ZrNBr (space group Pmmn) was studied in r²SCAN+rVV10, where its mean atomic volume equals 21 Å³/atom. When ZrNBr (Pmmn) is measured, the volume is 21.37 Å³/atom (diffraction).